RPBE run on cubic indium(III) arsenide [F4̄3m, No. 216], compare: elements finished: volume in RPBE = 30.59 Å³ per atom, formation energy in RPBE = -0.231 eV per atom; vs measured: volume 27.79 Å³/atom (diffraction), formation enthalpy -58.6 kJ/mol (298 K)